Simulation summary

With vdW-DF3-opt2, we obtain for Ba3MgTa2O9 (P-3m1) an average volume per atom of 13.7 Å3/atom. Measurements on Ba3MgTa2O9 (P-3m1) find a volume of 13.65 Å³/atom (diffraction).

Calculations on MgCr2O4 (Fd-3m) with r²SCANh yield an average volume per atom of 10.3 Å3/atom. When MgCr2O4 (Fd-3m) is measured, the volume is 10.33 Å³/atom (diffraction).

Calculations on Pb7O4(BO3)Br3 (C2/c) with vdW-DF2 yield a ΔH_f of -1.53 eV atom⁻¹.

With PBE, we obtain for barium holmium copper oxide (BaHo2CuO5) (Pnma) a lattice constant a of 12.188 Å, a lattice constant b of 5.676 Å and a lattice constant c of 7.204 Å. Measurements on BaHo2CuO5 (Pnma) find a = 12.182, b = 5.663, c = 7.134 Å (diffraction, on the paper's own axes).

With HSE06+D3, we obtain for spinel CdFe2O4 (Fd-3m) a calculated energy band gap of 3.38 eV. When it is measured, the band gap is 2.3 eV.

Calculations on Zr3Al (Pm-3m) with HSE06 yield a bulk modulus B_0 of 104 GPa.

Calculations on corundum-type V2O3 (R-3c) with r²SCAN+U yield a ΔH_f of -2.52 eV atom⁻¹. Experimentally, it has a formation enthalpy of -1238 kJ/mol (298 K).

With G0W0 from r²SCAN, plus r²SCAN's shift by spin-orbit coupling, we obtain for vacancy-ordered double perovskite Rb2TeBr6 (Fm-3m) (on the r2SCAN+rVV10 structure) a calculated smallest direct band-gap energy E_g,dir of 3.54 eV.

Calculations on YGG (Y3Ga5O12) with r²SCAN+D4 yield a C33 of 294 GPa, a C44 of 94.8 GPa and a C66 of 94.8 GPa. In the lab, it shows a C44 of 95.5 GPa (garnet, single crystal, 300 K).

With rev-vdW-DF2, we obtain for gamma-TiAl (P4/mmm) an isotropic shear modulus of 70.1 GPa, a tensile modulus (isotropic) of 175 GPa, an isotropic transverse contraction ratio of 0.251, a C11 of 205 GPa, a C12 of 61.0 GPa and a C13 of 87.7 GPa. As measured, TiAl (L1_0 (gamma), P4/mmm) has a Young's modulus of 176.9 GPa (polycrystal, 298 K, single-phase, composition off-stoichiometric, as extruded, tensile test). As measured, TiAl (γ, P4/mmm) has a shear modulus of 75.7 GPa (298 K) and a Poisson's ratio of 0.238.

With revPBE, we obtain for wadeite-type K2Si4O9 a lattice constant a of 6.784 Å and a lattice constant c of 9.683 Å. Measurements on it find a = 6.612, c = 9.51 Å (high-pressure phase K2SiSi3O9).

With PBE+D3, we obtain for B2 TiCo (Pm-3m) an isotropic shear modulus of 71.6 GPa, a tensile modulus (isotropic) of 189 GPa, an isotropic transverse contraction ratio of 0.323, a C11 of 268 GPa, a C12 of 133 GPa and a C13 of 133 GPa. In the lab, it shows a shear modulus of 54 GPa, a Young's modulus of 143 GPa, a C11 of 203 GPa (rectangular parallelepiped resonance) and a C12 of 129 GPa (rectangular parallelepiped resonance).

Calculations on YCl3 (C2/m) with r²SCAN0 yield a lattice constant a of 6.932 Å, a lattice constant b of 11.967 Å, a lattice constant c of 6.589 Å and a lattice angle β of 109.86 deg. When YCl3 (C2/m) is measured, a = 6.92, b = 11.94, c = 6.44 Å (diffraction, on the paper's own axes).

With revPBE+D3, we obtain for tarapacaite (K2CrO4) a high-frequency dielectric constant ε_∞ of 2.70.

Calculations on Heusler Pd2TiSn (Fm-3m) with revPBE+D3 yield a net magnetization of 0.00 μ_B/atom.

Calculations on α-quartz-type GaAsO4 (P3121) with B3LYP yield a ΔH_f of -1.60 eV atom⁻¹. Experimentally, GaAsO4 (P3121) has a formation enthalpy of -240.6 kcal/mol (298 K).

With vdW-DF3-opt2, we obtain for diamond-cubic Ge an average volume per atom of 23.4 Å3/atom. In the lab, it shows a volume of 22.63 Å³/atom (diffraction).

Calculations on B2 TlCl with B3LYP yield a ΔH_f of -1.13 eV atom⁻¹. Experiment gives TlCl (Pm-3m) a formation enthalpy of -204.1 kJ/mol, or -1.058 eV/atom (298 K).

Calculations on YNi2B2C (I4/mmm) with r²SCAN+D3 yield an average volume per atom of 10.6 Å3/atom.

With PBE0, we obtain for hexagonal perovskite Ba5Ta4O15 an ε_s of 42.1. Measurements on Ba5Ta4O15 (P-3m1) find a static permittivity of 30 (ceramic, at microwave frequencies).

With PBE, we obtain for potassium sodium tin selenide (K3NaSn3Se8) (P4/nbm) a ΔH_f of -0.78 eV atom⁻¹.

With r²SCAN+D3, we obtain for CsBa2SnS4Cl (P21/c) a lattice constant a of 9.988 Å, a lattice constant b of 8.840 Å, a lattice constant c of 12.561 Å and a lattice angle β of 90.78 deg.

Calculations on Ba3Ta2Se9 (P21/c) with PBEsol yield a ΔH_f of -1.29 eV atom⁻¹.

With rVV10, we obtain for MAX-phase Ti2GaN a ΔH_f of -1.20 eV atom⁻¹.

With HSEsol, we obtain for intermetallic YAg2 (I4/mmm) an average volume per atom of 20.7 Å3/atom.

With PBEsol, we obtain for half-Heusler LiZnN a lattice constant a of 4.854 Å. When it is measured, a = 4.877 Å (C1_b, ordered).

Calculations on lithium calcium osmium oxide (LiCa3OsO6) (R-3c) with r²SCAN0 (remark: in its own antiferromagnetic order) yield a net magnetization of 0.00 μ_B/atom.

Calculations on Cs2Ba3(P2O7)2 (P212121) with LDA yield an average volume per atom of 16.6 Å3/atom. In the lab, Cs2Ba3(P2O7)2 (P212121) shows a volume of 17.60 Å³/atom (296 K, diffraction).

With B3LYP, we obtain for Ca4LaO(BO3)3 (Cm) an isotropic shear modulus of 41.6 GPa, a tensile modulus (isotropic) of 109 GPa, an isotropic transverse contraction ratio of 0.310, a C11 of 158 GPa, a C12 of 61.4 GPa and a C13 of 74.0 GPa.

Calculations on K2WO4 (C2/m) with PBE yield an average volume per atom of 19.3 Å3/atom. Experiment gives it a volume of 18.36 Å³/atom (diffraction).

With rVV10, we obtain for MnP-type NiSi a lattice constant a of 5.201 Å, a lattice constant b of 3.378 Å and a lattice constant c of 5.673 Å. In the lab, NiSi (Pnma) shows a = 5.15, b = 3.35, c = 5.6 Å (powder, X-ray diffraction, on the paper's own axes).

With LDA, we obtain for millerite (NiS) a net magnetization of 0.00 μ_B/atom.